First-principles data

ordered Sn0.5Ge0.5Se (space group Pmc21) was studied in PBE0@PBE, where its calculated bandgap energy equals 1.7 eV.
Within GGA-PBE, Fe4NiPd3B8 (space group Cm) is found to have a mean separation ⟨d⟩ between nickel and its 7 closest neighbors of 2.304 Å and a mean separation ⟨d⟩ between palladium and its 7 closest neighbors of 2.340 Å.
The (010) facet of CoNiSi2 (space group Pmc21) (11.5 Å film) was studied in GGA-PBE (remark: doubtful: it includes the strain energy of another functional's geometry), where its surface energy γ equals 3.1 J m-2.
Within GGA-PBEsol, the Ge_{Al} defect (site 2 of 4) in Ru5Cu2Al7 (space group P4/mmm) (7.14% Ge) is found to have an a-axis length of 3.027 Å, a c-axis lattice parameter of 20.08 Å, an average distance from the impurity site to the 14 nearest atoms of 2.737 Å and a lattice volume change on a per-atom basis of 0.232 %.
Within rev-vdW-DF2, ordered PtTe0.5Se1.5 (space group P2/m) is found to have a density of states within about 0.4 eV of the Fermi energy of 0.297 states/eV per atom.
Within GGA-PBEsol, the (110) facet of LiBi (space group P4/mmm) (18.8 Å film) is found to have a density of states within about 0.2 eV of the Fermi energy of 0.415 states/eV per atom.
Within PBE+D3(BJ), a two-dimensional crystal of Sn2GeSSe5 (space group Cm) (3 layers) is found to have a cleavage energy E_cl of 0.4 J m-2.
When Co (Fm-3m) is measured, the saturation moment per atom is 1.7 μB (close-packed cubic). Within DFT-LDA, Co (space group Fm-3m) is found to have a magnetization M of 1.5 μB per atom.
Within DFT-LDA, orthorhombic palladium disulfide is found to have a density of states within about 0.4 eV of the Fermi energy of 0.169 states/eV per atom.
GaSb (gallium antimonide) was studied in GGA-PBE, where its average volume per atom equals 30 Å3/atom.
Br substituting for Se (site 2 of 2) in In4TeSe2S (space group P3m1) (1 in 8) was studied in PET-OMat-S+D3(BJ) (machine-learned potential), where its energy of substitution equals 0.0 eV.
Within GGA-PBE, the F_{O} defect (site 2 of 7) in ScInSiGeO7 (space group P1) (1 in 21) is found to have an energy of substitution of 0.9 eV.
A two-dimensional crystal of TaSn2S5Se (space group Cm) (1 layer) was studied in r²SCAN+rVV10, where its cleavage energy E_cl equals 0.3 J m-2.
The Sb_{Si} defect (site 2 of 2) in TiSiO4 (titanium orthosilicate) (space group P2) (1 in 6) was studied in GGA-PBE, where its net spin magnetic moment per cell equals 1 μB and its maximum atom-resolved spin moment equals 0.190 μB.
The (100) facet of ordered AgBr0.5I0.5 (space group C2/m) (12.8 Å film) was studied in revPBE (remark: doubtful: it includes the strain energy of another functional's geometry), where its surface energy γ equals 0.0 J m-2.
Within GGA-PBEsol, TiHfNbC3 (space group P3m1) (remark: doubtful: it includes the strain energy of another functional's geometry) is found to have a formation energy from the elements of -0.8 eV per atom.
Within GGA-PBEsol, ordered CdSe0.25S0.5Te0.25 (space group Pmm2) is found to have a polycrystalline shear wave velocity of 1.715 km s⁻¹ and a θ_D from the mean sound velocity of 190.5 K.
VW2Ta3C6 (space group P-6) was studied in GGA-PBEsol, where its average volume per atom equals 11 Å3/atom.
Experimentally, WS2 (R3m) has an ionisation energy of 5.74 eV (film, 1 layer). Within DFT-LDA, a two-dimensional crystal of rhombohedral tungsten disulphide (3 layers) (remark: doubtful) is found to have an IP of 5.5 eV.
Within GGA-PBE, Sn2Ge4Se3Te3 (space group Cm) is found to have a calculated width of the largest electronic gap close to E_F of 0.384 eV and a calculated occupied-unoccupied gap of 0.384 eV.
Vanadium incorporated on the molybdenum sublattice (site 2 of 2) in WMo2S6 (space group Cm) (1 in 6) was studied in GFN1-xTB (tight binding), where its calculated width of the largest electronic gap close to E_F equals 0.672 eV and its calculated occupied-unoccupied gap equals 0.000 eV.
The (001) surface of B20 NiSi (space group P213) (6.8 Å film) was studied in DFT-LDA, where its density of states within about 0.2 eV of the Fermi energy equals 0.372 states/eV per atom.
Within r2SCAN meta-GGA, the (100) facet of SrFe2As2 (Sr-122) (space group I4/mmm) (7.9 Å film) is found to have a magnetization M of 1.1 μB per atom.
Within AM05, the V_{Ru}⁰ defect (next to 1 Ge, 6 Ru and 6 Si) in ordered RuGe0.25Si0.75 (space group R3) (32-atom cell) is found to have a calculated occupied-unoccupied gap of 0.000 eV.
Within PW91, a (010)-oriented film of ordered TaAs0.5P0.5 (about 8 Å thick ({100} on the underlying tetragonal axes)) is found to have an electron work function of 4.7 eV.
ordered Cd0.5Hg0.5S (space group Cm) was studied in r2SCAN meta-GGA (remark: doubtful: it includes the strain energy of another functional's geometry), where its ΔE_mix vs. P63mc CdS and P63mc HgS equals 3.237 meV/atom.
Within PBE+D3, the (100) facet of Si2CGe (space group Pmn21) (9.9 Å film) is found to have a calculated E_g (direct) of 0.553 eV.
Within r²SCAN+D3(BJ), a two-dimensional crystal of ordered InSe0.5S0.5 (space group P63mc) (3 layers) (remark: doubtful) is found to have an IP of 6.2 eV.
Within GGA-PBE, the (11-20) surface of Sr2F3Cl (space group R3m) (4.2 Å film) is found to have a mean nearest-neighbour (NN) spacing of 2.430 Å, a geometric slab thickness excluding atomic radii of 2.401 Å and a shortest interatomic contact of 2.309 Å.
ordered Ba0.75Sr0.25SnO3 (space group P-42m) was studied in GGA-PBEsol, where its effective mass of electrons equals 0.26 m0.
Within DFT-LDA, PbGeO3 (lead metagermanate) (space group Cm) is found to have a mean separation ⟨d⟩ between germanium and its 4 closest neighbors of 1.830 Å.
Within GGA-PBE, the (110) surface of 3C-SiC (space group F-43m) (4.6 Å film, hydrogen-capped) is found to have an IP of 5.3 eV.